{"formula": "cubic lead hafnate", "case": "at 3 GPa", "xc": "WC", "calculated VBM–CBM gap [eV]": 2.38, "expt.": "PbHfO3 (perovskite, Pbam) at ambient pressure: band gap 3.4 eV (optical measurement)"}
{"formula": "CuAu-ordered Ga2AsSb", "sg": "P-4m2", "case": "+2.4% biaxial strain in the (001) plane, other dimensions held", "xc": "PBE0", "remark": "doubtful: the run may have ended in a false, metastable or unconverged electronic or spin state", "calculated VBM–CBM gap [eV]": 0.38, "expt.": "unstrained GaAs0.5Sb0.5 (alloy, F-43m): band gap 0.81 eV"}
{"formula": "Lu (lutetium)", "sg": "P6_3/mmc", "xc": "TPSS", "calculated VBM–CBM gap [eV]": 0.00, "expt.": "band gap 0 eV (a metal, no gap)"}
{"formula": "Cd3Pd", "sg": "Pm-3m", "case": "+3% uniaxial deformation along [001]", "xc": "AM05", "calculated VBM–CBM gap [eV]": 0.00}
{"formula": "ZnSiN2 (zinc silicon nitride)", "sg": "P3m1", "case": "(0001) biaxial strain, ε∥ = +3.6%, ε⊥ = 0", "xc": "GW (G0W0 from PBE)", "calculated VBM–CBM gap [eV]": 1.13}
{"formula": "FeNi8Pt7", "sg": "Fmmm", "xc": "DFT (PBEsol)", "calculated VBM–CBM gap [eV]": 0.00}
{"formula": "ordered HgTe0.5S0.5", "sg": "P-4m2", "case": "fixed Cd2TeS cell", "xc": "TASK", "calculated VBM–CBM gap [eV]": 0.00}
{"formula": "BCdNaO3", "sg": "C2/c", "xc": "HSE06@PBE", "calculated VBM–CBM gap [eV]": 3.80}